F₇NiRh (P-1, No. 2) by r2SCAN+U -> calculated E_g (direct) 0.27 eV
Au₄CdRb₂Te₄ (C222, No. 21) by r2SCAN+rVV10 -> ΔH_f -0.5 eV per atom
DyIrSb (P-62m) by DFT (PBE) -> ΔH_f -0.9 eV per atom
ThNi4Be5Si4 (I4/mcm) by r2SCAN meta-GGA -> volume per atom 12 Å³ per atom
LuO₄Ru (P2₁/c, No. 14) by r2SCAN meta-GGA -> ΔH_f -2.2 eV per atom
LiB₃O₅ (LBO) (Pna2₁, No. 33) by HSE06 hybrid DFT -> ΔH_f -2.5 eV per atom [experiment: LiB3O5 (orthorhombic, Pna21): formation enthalpy = -2335.9 kJ/mol (298 K)]
NiRe₂O₈ (nickel(II) perrhenate) (P-3m1, No. 164) by r2SCAN+U (remark: the magnetic order is undecided) -> total magnetic moment per atom 0.2 Bohr magnetons per atom
Sr(ClO₂)₂ (strontium chlorite) (Ccce, No. 68) by r2SCAN+rVV10 -> volume per atom 15 Å³ per atom [experiment: volume = 16.28 Å³/atom (293 K, diffraction)]
Bi₂UO₆ (bismuth uranate) (P-3m1, No. 164) by r2SCAN meta-GGA -> density ρ 9.99 g/cc, cohesive energy E_c 5.21 eV per atom
vacancy-ordered double perovskite cesium hexaiodotellurate(IV) by optB86b-vdW -> total magnetic moment per atom 0.0 Bohr magnetons per atom
Ba2MgMoO6 (Fm-3m) by HSE06 hybrid DFT -> calculated band-gap energy 3.6 eV [experiment: band gap = 2.7 eV (powder, diffuse reflectance)]
BiLi₂Pd₂ (R-3m, No. 166) by r2SCAN meta-GGA -> volume per atom 17 Å³ per atom
Li₃MnO₄ (lithium hypomanganate) (Pmn2₁, No. 31), bands: r2scan by r2SCAN meta-GGA -> frontier d-electron bandwidth W 0.35 eV, magnitude of the largest tight-binding hopping matrix element of the frontier d bands 0.037 eV, on-site energy spread within the frontier d manifold 0.01 eV
AgWF8 (P21/m) by r2SCAN+U -> largest site-resolved magnetic moment 0.47 Bohr magnetons, magnetization 0.00 T, energy advantage of parallel spin alignment over the best alternative arrangement -79.5 meV per magnetic atom
formic acid (CH2O2) (Pna21) by r2SCAN+rVV10 -> ΔH_f -0.9 eV per atom
CsCuSe₂Zn (Cccm, No. 66) by r2SCAN+rVV10 -> total magnetic moment per atom 0.0 Bohr magnetons per atom
V8O9 (P-1) by r2SCAN+U -> largest site-resolved magnetic moment 2.12 Bohr magnetons, magnetization 0.00 T, energy advantage of parallel spin alignment over the best alternative arrangement -237.1 meV per magnetic atom
BPd₃V (Pm-3m, No. 221) by DFT (PBE) -> volume per atom 14 Å³ per atom
Mn2OI2 (I4/mmm) by r2SCAN+U+rVV10 -> total magnetic moment per atom 0.0 Bohr magnetons per atom
Li₂MnOSe (P4₂/mmc, No. 131) by r2SCAN meta-GGA -> largest site-resolved magnetic moment 3.89 Bohr magnetons, magnetization 0.00 T, energy advantage of parallel spin alignment over the best alternative arrangement -74 meV per magnetic atom
BaO₄SrZr (Aem2, No. 39) by r2SCAN meta-GGA -> volume per atom 16 Å³ per atom
O₂₃S₆Sc₄ (P1, No. 1) by r2SCAN meta-GGA -> density ρ 2.59 g/cc, cohesive energy E_c 5.22 eV per atom
Ca₃LiO₆Ru (R-3c, No. 167) by r2SCAN meta-GGA -> magnetisation μ_0M computed with the r²SCAN functional 0.00 T
CaCoLu₄O₈ (Pmc2₁, No. 26) by r2SCAN+U -> volume per atom 13 Å³ per atom
C₂HoLiN₄ (C2/m, No. 12) by r2SCAN+rVV10 -> density ρ 4.22 g/cc
Cl₅Fr₃Ni (C2/m, No. 12) by r2SCAN+U -> largest site-resolved magnetic moment 1.66 Bohr magnetons, magnetization 0.00 T, energy advantage of parallel spin alignment over the best alternative arrangement -6 meV per magnetic atom
B₂LaRu₃ (P6/mmm, No. 191) by r2SCAN meta-GGA -> total magnetic moment per atom 0.0 Bohr magnetons per atom
AlNi₂O₆Sb (R3, No. 146) by r2SCAN+U -> total magnetic moment per atom 0.0 Bohr magnetons per atom
Cl₅F₂InSc₂ (C2/m, No. 12) by r2SCAN+rVV10 -> density ρ 2.97 g/cc, E_hull (compound itself excluded from the hull) 21 meV atom⁻¹, cohesive energy E_c 4.60 eV per atom
double perovskite Ba₂O₆ReY by HSE06 hybrid DFT -> E_g^HSE06 0.76 eV
ISY (Pmmn, No. 59) by r2SCAN+rVV10 -> total magnetic moment per atom 0.0 Bohr magnetons per atom
GaTaO4 (I41md) by r2SCAN meta-GGA -> volume per atom 11 Å³ per atom